[DFT (PBEsol)] diniobium carbide (P-3m1, No. 164), -0.75% uniaxial strain along [11-20]: near-Fermi-level density of states (DOS, window half-width ≈ 0.2 eV) = 0.467 states/eV per atom
[r2SCAN meta-GGA] Al6TiW (P4/mmm, No. 123), -2.4% biaxial strain in the (001) plane: calculated bandgap = 0.00 eV
[PET-MAD-S 1.6 (machine-learned potential)] CsO (Immm), at 1 GPa (remark: without LO-TO splitting): highest phonon wavenumber at q = 0 (without LO–TO splitting) = 841 cm-1; vs measured: CsO (Immm) at ambient pressure: highest zone-centre phonon 742.5 cm⁻¹ (powder, Raman)
[DFT (PBE)] alpha-cesium chloride (Pm-3m, No. 221): static dielectric constant = 10.0; vs measured: static permittivity 7.2 (table mostly at 300 K)
[MACE-MPA-0 (machine-learned potential)] CoGe4Ni3 (Pm, No. 6): ΔEf = -0.29 eV/atom
[DFT (PBE)] MoReTe4 (P-6m2): net spin moment = 0.10 μ_B/atom
[DFT (PBEsol)] LiSbS2 (P4/mmm), at 4 GPa: ρ_calc = 4.338 g cm⁻³, nearest-neighbor distance averaged over all atoms = 2.581 Å, min. NN distance for Li = 2.581 Å
[PET-OMAD-S (machine-learned potential)] GeHf2O6 (Immm, No. 71): atomic volume = 10.1 A^3/atom
[MACE-MPA-0 (machine-learned potential)] anti-rutile dititanium nitride, -3% uniaxial strain along [100]: elastic strain energy = 8.007 meV/atom, applied uniaxial stress (σ > 0 for tension) = -6.954 GPa
[PET-MAD-S 1.6 (machine-learned potential)] HfMo2N3 (C2/m): isotropic shear modulus μ (Hill approximation) = 167.8 GPa, polycrystalline Young's modulus (Hill) = 418.2 GPa, ν (Hill average) = 0.247, vL (polycrystal) = 6.825 km/s, aggregate shear-wave velocity VS = 3.958 km/s, Debye temperature ΘD from the average sound velocity = 594.2 K
[r2SCAN meta-GGA] PbS2V (P63/mmc, No. 194), on the lattice of TaPbS2: nearest-neighbor distance averaged over all atoms = 2.565 Å, average distance from the V site to its 6 nearest neighbors = 2.403 Å
[DFT (PBEsol)] GaInSeTe (Ima2, No. 46): ΔEf = -0.36 eV/atom
[PET-OMAD-S (machine-learned potential)] B2 ZrRu (Pm-3m), -2.4% biaxial strain in the (001) plane (remark: without LO-TO splitting): highest phonon wavenumber at q = 0 (without LO–TO splitting) = 195 cm-1
[DFT (PBE)] hexagonal cadmium telluride: ΔEf = -0.46 eV/atom; vs measured: CdTe (β, F-43m): formation enthalpy -100 kJ/mol
[B3PW91] AlSb (F-43m): calculated minimum direct energy gap = 2.469 eV; vs measured: smallest direct gap 2.32 eV (zincblende, 77 K, optical)
[PBE+D3(BJ)] NaInI4 (P3m1): atomic volume = 34.6 A^3/atom; vs measured: NaInI4 (P21/c): volume 42.34 Å³/atom (diffraction)